Calculated properties

ordered Ga0.5Al0.5BN2 (R3m)
functional: r²SCAN
mean atomic volume: 8.4 Å^3/atom

W2VNb3 (P3m1)
functional: PET-MAD-S 1.6 (machine-learned potential)
mean atomic volume: 16.6 Å^3/atom

TiW2RuN4 (P-3m1)
functional: SevenNet-0 (machine-learned potential)
mean atomic volume: 10.3 Å^3/atom

ordered Ca2MgSb1.5As0.5 (Cm)
functional: PBEsol
mean atomic volume: 28.2 Å^3/atom

SnZr2Mg (P4/mmm)
functional: PBEsol
mean atomic volume: 21.1 Å^3/atom

LaCsS2O8 (P-3m1)
functional: PBEsol
mean atomic volume: 19.8 Å^3/atom
measured: LaCsS2O8 (P21/c): volume 15.53 Å³/atom (diffraction)

ordered Na0.5Li0.5MgBN2 (C222)
functional: SevenNet-0 (machine-learned potential)
mean atomic volume: 14.0 Å^3/atom

WPtSrO6 (P312)
functional: PBEsol
mean atomic volume: 14.0 Å^3/atom

AlGa3N3P (P3m1)
functional: PBEsol
mean atomic volume: 13.0 Å^3/atom

W2Si (I4/mcm)
functional: r2SCAN+SOC
mean atomic volume: 14.4 Å^3/atom

Nb2SnO6 (C2/c)
functional: PET-OMAD-S (machine-learned potential)
mean atomic volume: 12.9 Å^3/atom
measured: volume 12.87 Å³/atom (diffraction)

D022 Al3V, +1.6% uniaxial strain along [100]
functional: LDA
mean atomic volume: 14.2 Å^3/atom

Zr2CN (Pmmn)
functional: r2SCAN+SOC
mean atomic volume: 12.6 Å^3/atom

VRbCl3 (P63/mmc)
functional: LDA
remark: not the ground state
mean atomic volume: 22.6 Å^3/atom
measured: volume 25.77 Å³/atom (diffraction)

ilmenite-type ZnSiO3 (R-3), -1.5% uniaxial strain along [1-100]
functional: rigid-ion Morse (force field)
mean atomic volume: 9.0 Å^3/atom
measured: unstrained ZnSiO3 (C2/c): volume 11.05 Å³/atom (diffraction)

In3ZnCa2 (Cm)
functional: r²SCAN
mean atomic volume: 25.4 Å^3/atom

Ag2HgSnTe4 (I-42m)
functional: N12
mean atomic volume: 33.5 Å^3/atom

InAu3 (Pmmn)
functional: r2SCAN+D3(BJ)-ATM
mean atomic volume: 18.2 Å^3/atom
measured: volume 17.98 Å³/atom (diffraction)

ordered Mg0.5Zn0.5S (I-42d), +2% uniaxial strain along [110]
functional: HISS
mean atomic volume: 21.2 Å^3/atom

GaTi4Ge (P-6m2)
functional: PBEsol
mean atomic volume: 15.4 Å^3/atom

AlZnNb4C2 (P-6m2)
functional: HSEsol
mean atomic volume: 14.2 Å^3/atom

MoAs2 (C2/m), +3% uniaxial strain along [001]
functional: PBEsol
mean atomic volume: 16.8 Å^3/atom
measured: unstrained MoAs2 (C2): volume 16.77 Å³/atom (diffraction)

Al5PtTi2 (Cmmm)
functional: rev-vdW-DF2
mean atomic volume: 15.3 Å^3/atom

Zn3Pt2Sr (P6/mmm)
functional: PBEsol
mean atomic volume: 17.9 Å^3/atom